First-principles data

| Compound | Space group | Case | Theory | Remark | Result | lab value |
|---|---|---|---|---|---|---|
| K2Ca2AsSb | P4mm | - | GGA-PBEsol | - | incompressibility 21 GPa | - |
| ZrOs | Pm-3m | - | rSCAN | - | volume per atom 17 Å3/atom | volume = 17.37 Å³/atom (diffraction) |
| B2NP | Cm | -1.5% biaxial strain in the (001) plane | GFN1-xTB (tight binding) | - | hole effective mass mh* harmonically averaged over directions 0.486 m0; total energy per atom referenced to zero strain 6.543 meV atom⁻¹; average of the two in-plane principal stresses (tension taken as positive) -8.087 GPa | - |
| Pb3S2Se | P3m1 | - | PET-OMat-S (machine-learned potential) | doubtful: it relaxed to a cell whose proportions differ from the given one's by over 8% | enthalpy of formation -0.4 eV per atom | - |
| anatase TiO2 | I41/amd | +1% biaxial strain in the (001) plane | GGA-PBEsol | - | min. optical phonon freq. at Γ (imag. as negative) 122.4 cm-1 | - |
| hexagonal LuNi5 | P6/mmm | under biaxial strain of -2.4% in the (11-20) plane | GGA-PBEsol | - | volume per atom 12 Å3/atom | unstrained LuNi5 (P6/mmm): volume = 13.39 Å³/atom (diffraction) |
| YSc2AlN4 | I4/mmm | - | PET-OMat-S (machine-learned potential) | - | volume per atom 12 Å3/atom | - |
| hexagonal Ce | P63/mmc | - | SCAN | - | electronic density of states near the Fermi level (within about 0.4 eV) 2.245 states/eV per atom | - |
| orthorhombic Nb2Si4TiV | Pmm2 | +2.4% [100] uniaxial strain, lateral dimensions fixed | r2SCAN meta-GGA | - | electronic density of states near the Fermi level (within about 0.2 eV) 0.477 states/eV per atom | - |
| rhombohedral BiO3Ru | R3c | - | GGA-PBEsol | - | volume per atom 12 Å3/atom | - |
| trigonal CdHgSe4Zn2 | P3m1 | - | HSE06@PBE | - | calculated VBM–CBM gap 0.9 eV | - |
| Pd2InSb | Pmma | -2% biaxial strain in the (010) plane | CHGNet 0.3.0 (machine-learned potential) | - | volume per atom 21 Å3/atom | - |
| NbWSe2Te2 | P3m1 | -2% biaxial strain in the (0001) plane | DFT-LDA | - | electronic density of states near the Fermi level (within about 0.2 eV) 0.718 states/eV per atom; total energy per atom referenced to zero strain 11.23 meV atom⁻¹; average of the two in-plane principal stresses (tension taken as positive) -3.741 GPa | - |
| orthorhombic Cd2O4Si | Pbam | - | HSE06@PBE | - | calculated VBM–CBM gap 2.6 eV | - |
| rock-salt LaS | Fm-3m | - | GGA-PBE | - | enthalpy of formation -2.2 eV per atom | formation enthalpy = -456 kJ/mol (298 K) |
| LaRu3Si2 | P6/mmm | +1.2% biaxial strain in the (0001) plane | PET-OMAD-S (machine-learned potential) | - | total energy per atom referenced to zero strain 3.744 meV atom⁻¹; average of the two in-plane principal stresses (tension taken as positive) 2.116 GPa | - |
| rhombohedral N8Pb3Si3 | R-3m | - | PET-MAD-S 1.6 (machine-learned potential) | - | volume per atom 12 Å3/atom | - |
| SrInGe | Pnma | +1% uniaxial strain along [100] | GGA-PBEsol | - | volume per atom 26 Å3/atom | - |
| rhombohedral HgS2Zn | R3m | -2.4% biaxial (11-20) strain at constant perpendicular cell length | GGA-PBEsol | doubtful | total energy per atom referenced to zero strain 13.58 meV atom⁻¹ | - |
| cubic double perovskite Ba2O6TaY | - | - | PET-OMat-S (machine-learned potential) | - | volume per atom 15 Å3/atom | - |
| tetragonal CuLa2RuSb4 | P-4m2 | - | GGA-PBE | - | net magnetic moment μ 0.0 μ_B/atom | - |
| orthorhombic AlFePdRh | Pmmm | - | r2SCAN meta-GGA | not the ground state | net magnetic moment μ 0.9 μ_B/atom | - |
| CdGeSb2Te5 | P3m1 | -0.75% biaxial strain in the (0001) plane | rev-vdW-DF2 | - | volume per atom 30 Å3/atom | - |
| tetragonal Ag3Ni | P4/mmm | uniaxial strain ε = -1% along [110] | GGA-PBEsol | doubtful | electronic density of states near the Fermi level (within about 0.2 eV) 0.560 states/eV per atom | - |
| orthorhombic GeS2Sn | Pmn21 | - | PBEsol0 | - | calculated lowest direct band-gap energy E_dir 2.424 eV | - |
| tetragonal BiNaO6Ti2 | P4mm | - | GGA-PBE | - | volume per atom 13 Å3/atom | - |
| hexagonal NiTe2Zr6 | P-62m | - | SevenNet-0 (machine-learned potential) | - | volume per atom 21 Å3/atom | - |
| hexagonal AlB2 | P6/mmm | - | DFT-LDA | - | volume per atom 8 Å3/atom | - |
| monoclinic C2Si9Sn | Cm | uniaxial strain ε = -3% along [010] | GFN1-xTB (tight binding) | - | electronic density of states near the Fermi level (within about 0.4 eV) 0.164 states/eV per atom; total energy per atom referenced to zero strain 6.385 meV atom⁻¹; uniaxial stress (tension positive) -3.615 GPa | - |
| trigonal CoMnPd | P-3m1 | - | GGA-PBEsol | not the ground state; doubtful | net magnetic moment μ 1.4 μ_B/atom | - |
| orthorhombic Au3Se2TaTe2 | Cmm2 | - | PET-OMat-S (machine-learned potential) | - | volume per atom 31 Å3/atom | - |
| FeCo2Ni | P4/mmm | +2% uniaxial strain along [100] | MEAM (force field) | - | total energy per atom referenced to zero strain 2.423 meV atom⁻¹; uniaxial stress (tension positive) 3.470 GPa | - |